Simulation summary

We ran r2SCAN+rVV10 on LuGaBr (P-3m1) and found that its cell volume per atom is 24.4 Å³/atom.
We ran r2SCAN+U+rVV10 on TiHCl2 (C2/c) and found that its cell volume per atom is 19.3 Å³/atom.
We ran DFT-r2SCAN on Co<sub>8</sub>Ge (R-3) and found that its cell volume per atom is 11.2 Å³/atom.
When TaI<sub>2</sub>Br<sub>3</sub> (C2/m) is calculated with r2SCAN+rVV10, the cell volume per atom is 34.3 Å³/atom.
We ran DFT-PBEsol on Rb<sub>3</sub>Tl<sub>7</sub>S<sub>5</sub> (P1) and found that its cell volume per atom is 30.6 Å³/atom.
We ran DFT-HSE06 on Ca<sub>3</sub>FeO<sub>4</sub> (R-3m) and found that its cell volume per atom is 12.7 Å³/atom.
We ran DFT-r2SCAN on Na<sub>2</sub>SnB<sub>3</sub> (R-3m) and found that its cell volume per atom is 17.2 Å³/atom.
When Pt<sub>2</sub>Te<sub>3</sub> (R-3m) is calculated with r2SCAN+rVV10, the cell volume per atom is 24.0 Å³/atom. Experiment gives Pt2Te3 (R-3m) a volume of 23.54 Å³/atom (diffraction).
We ran DFT-r2SCAN on Na<sub>2</sub>BaCu<sub>2</sub>As<sub>2</sub> (Pm) and found that its cell volume per atom is 26.3 Å³/atom.
We ran DFT-r2SCAN on Na<sub>3</sub>TiCl<sub>6</sub> (sodium hexachlorotitanate(III)) (Pmma) and found that its cell volume per atom is 24.1 Å³/atom.
We ran DFT-r2SCAN on Gd<sub>2</sub>CoGe<sub>2</sub> (C2/m) and found that its cell volume per atom is 20.4 Å³/atom.
We ran DFT-r2SCAN on SrIr<sub>3</sub>Ge<sub>2</sub> (P6/mmm) and found that its cell volume per atom is 17.7 Å³/atom.
When vacancy-ordered double perovskite Cs2PdI6 is calculated with r2SCAN+rVV10, the cell volume per atom is 40.0 Å³/atom.
When double perovskite Ba<sub>2</sub>TmRuO<sub>6</sub> is calculated with DFT-r2SCAN, the cell volume per atom is 14.2 Å³/atom.
We ran DFT-r2SCAN on zircon-type PaSiO<sub>4</sub> and found that its cell volume per atom is 13.1 Å³/atom.
When Fe<sub>7</sub>Al (Im-3m) is calculated with DFT-r2SCAN, the cell volume per atom is 11.9 Å³/atom.
We ran DFT-r2SCAN on Lu5Se4 (R-3m) and found that its cell volume per atom is 23.4 Å³/atom.
We ran r2SCAN+rVV10 on La<sub>4</sub>IBrCl<sub>4</sub> (Cm) and found that its cell volume per atom is 32.2 Å³/atom.
When monoclinic Sm2FeMoO6 (P21/c, #14) is calculated with DFT-HSE06, the cell volume per atom is 12.1 Å³/atom.
When AlAs (aluminum arsenide) is calculated with DFT-HSE06, the cell volume per atom is 22.9 Å³/atom. In experiments on AlAs (F-43m), the volume is 22.67 Å³/atom (diffraction).
We ran DFT-PBE on Heusler Fe<sub>2</sub>VAl and found that its cell volume per atom is 11.6 Å³/atom.
We ran r2SCAN+U on CuMnFeO<sub>4</sub> (Imma) and found that its cell volume per atom is 10.5 Å³/atom.
When double perovskite Sr<sub>2</sub>GdRuO<sub>6</sub> is calculated with DFT-r2SCAN, the cell volume per atom is 13.9 Å³/atom.
When CsNaLa<sub>2</sub>O<sub>4</sub> (P2<sub>1</sub>) is calculated with r2SCAN+rVV10, the cell volume per atom is 19.0 Å³/atom.